First-principles data

In experiments on As2SnZn (I-42d), the band gap is 0.67 eV. At the HSE06 level, chalcopyrite As2SnZn shows a calculated band gap of 0.70 eV. At the TASK level, lithium lutetium palladium silicide (LiLuPdSi) (space group F-43m) shows a calculated band gap of 0.71 eV. At the AM05 level, ordered CaSi0.5Ge0.5O3 (space group R-3m) (superlattice with a 2 + 2 repeat) shows a calculated band gap of 1.79 eV. At the r2SCAN level, ordered YCo2Si0.5Ge0.5 (space group C2/m) (superlattice with a 2 + 2 repeat) shows a calculated band gap of 0.00 eV. According to DD-PBE0, scandium telluride (Sc2Te3) (space group I41md) has a calculated band gap of 2.54 eV. According to HSE06+D3(BJ), TaNbS4 (space group P-3m1) (1 + 1 superlattice) has a calculated band gap of 0.00 eV. At the HSE06 level, ordered Ta0.5Nb0.5RuCoAl (space group P-4m2) (superlattice with a 1 + 1 repeat) shows a calculated band gap of 0.00 eV. At the optPBE-vdW level, ScTiGe (space group P4/nmm) shows a calculated band gap of 0.00 eV. At the HISS level, BaMgCoGa2 (space group P4/mmm) shows a calculated band gap of 0.00 eV. According to HSE06, gadolinium tantalum oxide (GdTaO4) (space group P2/c) has a calculated band gap of 5.54 eV. At the HSE06 level, intermetallic Ti2CuAl3 (space group P-6m2) shows a calculated band gap of 0.00 eV. According to r2SCAN, ordered Sr0.5Ca0.5O (space group R-3m) (superlattice with a 2 + 2 repeat) has a calculated band gap of 3.83 eV. According to PBEsol, intermetallic CuCo2Sn (space group P4/mmm) has a calculated band gap of 0.00 eV. According to r2SCAN, plutonium rhodium boride (PuRh3B2) (space group P6/mmm) has a calculated band gap of 0.00 eV. At the PBEsol+U+SOC level, AmOCl (space group P4/nmm) shows a calculated band gap of 2.21 eV. At the PBEsol level, cesium barium antimonide (CsBaSb) (space group P63/mmc) shows a calculated band gap of 0.44 eV. At the HSE06 level, ordered Cd0.5Hg0.5Se0.25Te0.75 (space group P3m1) (superlattice with a 2 + 2 repeat) shows a calculated band gap of 0.49 eV. According to revM06, CaO4Sb2 (space group C2/m) has a calculated band gap of 4.69 eV. At the rev-vdW-DF2 level, Mo2Ni3Pt3 (space group R-3m) (2 + 2 superlattice) shows a calculated band gap of 0.00 eV. At the HSE06 level, bismuth indium arsenide (BiInAs2) (space group R3m) shows a calculated band gap of 0.00 eV. According to DD-r2SCANH, CsMnBr3 (space group P63/mmc) (remark: not the ground state) has a calculated band gap of 5.78 eV. At the r2SCANh level, ordered Cd0.5Hg0.5Se (space group P-4m2) (superlattice with a 2 + 2 repeat) shows a calculated band gap of 0.63 eV. Experimentally, SnTe (Fm-3m) has a band gap of 0.2 eV. At the r2SCAN level, rock salt SnTe (space group Fm-3m) (remark: doubtful: the gap is so narrow that the bands may be crossed or inverted) shows a calculated band gap of 0.13 eV. In the lab, Mn (β, P4132) shows a band gap of 0 eV (metallic, no gap). At the r2SCAN level, Mn (space group Im-3m) shows a calculated band gap of 0.00 eV.